crystal	space group	case	functional	remark	result	experiment
tetragonal sodium bismuth fluoride (NaBiF4)	I41/amd, no. 141	on the lattice of AgBiF4	HSE12s	without LO-TO splitting	maximum zone-center phonon frequency (no LO-TO splitting) 426 cm^-1	-
Hg2Ge2P3Sb	C2	-	r2SCAN	-	volume per atom 24.5 A^3/atom	-
HfMoGe	Pnma, orthorhombic	biaxially strained by -1% in the (010) plane	HSE06	-	DOS near E$_F$ (about ±0.4 eV) 0.314 states/eV per atom; strain-induced change in total energy 2.789 meV/atom; average in-plane normal stress (+ tensile, − compressive) -2.715 GPa	-
Rh$_5$Al$_3$	Cmmm, orthorhombic	-	PET-OMat-S (machine-learned potential)	without LO-TO splitting	maximum zone-center phonon frequency (no LO-TO splitting) 358 cm^-1	-
La2Bi2O4SeS	Pm	-	r2SCAN	-	volume per atom 20.8 A^3/atom	-
L12 FePd$_3$	-	biaxially strained by +3% in the (110) plane	SevenNet-l3i5 (machine-learned potential)	-	lowest zone-center optical phonon frequency (negative if imaginary) 85.99 cm^-1	-
Ba$_4$PI$_4$Br	C2/m, monoclinic	-	r2SCAN	doubtful	conduction-band effective mass 0.55 m₀	-
Au$_5$Ag	P$\bar{6}$2m, hexagonal	+2.25% shear, axes [0001] and [11$\bar{2}$0]	PBEsol	without LO-TO splitting	maximum zone-center phonon frequency (no LO-TO splitting) 156 cm^-1	-
ordered InP$_{0.2}$Sb$_{0.8}$	I$\bar{4}$, tetragonal	-	SCAN	doubtful: it includes the strain energy of another functional's geometry	E$_{form}$ -0.21 eV per atom	-
Ge$_6$SiC	R3m, rhombohedral	uniaxial strain ε = -1% along [0001]	MACE-MPA-0 (machine-learned potential)	without LO-TO splitting	maximum zone-center phonon frequency (no LO-TO splitting) 543 cm^-1	-
HfS	P6$_3$mc, hexagonal	-	r2SCAN	-	total energy with respect to the P$\bar{6}$m2 structure 541.6 meV/atom	-
ordered Ba$_{0.5}$Sr$_{0.5}$ZnGe	P$\bar{3}$m1, trigonal	-	PBEsol	doubtful	electrical resistivity at 300 K 74.9 uOhm cm	-
ordered SrGe$_2$Sb$_{1.5}$As$_{0.5}$	Cm, monoclinic	-	r2SCAN	-	θ$_D$ from elastic constants 251.2 K	-
CaMgAu2	P4/mmm	+1.2% shear strain between [100] and [001]	HSE06	-	calculated energy band gap 0.00 eV	-
Ti$_2$Sn$_2$O$_7$	C2/m, monoclinic	-	PBEsol	-	E$_{form}$ -2.23 eV per atom	-
MgAl$_2$Se$_2$S$_2$	P2, monoclinic	-	HSE06	-	calculated energy band gap 3.50 eV	-
Ti$_2$MoRu	Fm$\bar{3}$m, cubic	-	PBEsol	-	single-crystal elastic constant C44 57.29 GPa; Poisson's ratio (Voigt–Reuss–Hill average) 0.344; longitudinal acoustic velocity (polycrystalline average) 6.077 km/s; v$_t$ (polycrystal) 2.966 km/s; θ$_D$ from elastic constants 405.4 K	-
ordered PtSi$_{0.25}$Ge$_{0.75}$	Cm, monoclinic	-	PET-OMAD-S (machine-learned potential)	-	arithmetic mean of the Voigt and Reuss shear moduli 40.25 GPa; isotropic Young's modulus in the Voigt–Reuss–Hill (VRH) scheme 110.5 GPa; Poisson's ratio (Voigt–Reuss–Hill average) 0.372; longitudinal acoustic velocity (polycrystalline average) 3.950 km/s; v$_t$ (polycrystal) 1.782 km/s; θ$_D$ from elastic constants 233.6 K	-
TiCuZnGa	Pmmm, orthorhombic	-	r²SCAN+rVV10	-	DOS near E$_F$ (about ±0.2 eV) 0.640 states/eV per atom; mean Fermi speed 3.950 10⁵ m/s	-
ordered In$_{0.75}$Al$_{0.25}$Sb	I$\bar{4}$2m, tetragonal	-	PBEsol	-	volume per atom 33.1 A^3/atom	-
La$_3$SnO	Pm$\bar{3}$m, cubic	+1.6% (001) biaxial strain, out-of-plane dimension fixed	SevenNet-0 (machine-learned potential)	-	strain-induced change in total energy 5.697 meV/atom; average in-plane normal stress (+ tensile, − compressive) 2.091 GPa	-
tetragonal YNbO$_4$	-	biaxially strained by +1.6% in the (001) plane	PBEsol	-	volume per atom 12.4 A^3/atom	unstrained YNbO4 (C2/c): volume 12.36 Å³/atom (diffraction)
Mg$_2$ZnO$_3$	P$\bar{3}$m1, trigonal	-	LDA	-	volume per atom 9.1 A^3/atom	-
HfAgNiCu	Pmmm, orthorhombic	cell parameters taken from HfRhNiCu	PBEsol	-	magnetization M 0.00 μB per atom	-
K$_2$PtSe$_2$	Cmc2$_1$, orthorhombic	-	r2SCAN	-	E$_{form}$ -1.06 eV per atom	-
Ba$_2$Y$_2$O$_5$	C2/m, monoclinic	-4.5% strain along [100], no Poisson relaxation	HSE06	-	calculated energy band gap 4.22 eV	-
AgPtPd$_2$	P4/mmm, tetragonal	-	PET-OMAD-S (machine-learned potential)	without LO-TO splitting	maximum zone-center phonon frequency (no LO-TO splitting) 217 cm^-1	-
B2NP	P-4m2	-	r2SCAN	-	conduction-band effective mass 0.31 m₀	-
AlGa$_2$P$_2$Sb	Cm, monoclinic	biaxially strained by -1% in the (100) plane	PET-OMAD-S (machine-learned potential)	-	strain-induced change in total energy 1.995 meV/atom; average in-plane normal stress (+ tensile, − compressive) -1.423 GPa	-
InGaAl4Sb6 (indium gallium aluminum antimonide)	P3m1	-	HLE17	-	directional harmonic mean hole mass ⟨1/m$_h$*⟩⁻¹ 0.158 m₀	-
TiCr2	Fd-3m	-0.5% uniaxial strain along [111]	HSE06	-	DOS near E$_F$ (about ±0.2 eV) 0.329 states/eV per atom; strain-induced change in total energy 0.250 meV/atom; longitudinal stress in uniaxial tension (+) or compression (−) -1.270 GPa	-
V$_5$Ga	Cmmm, orthorhombic	-	LDA	without LO-TO splitting	maximum zone-center phonon frequency (no LO-TO splitting) 327 cm^-1	-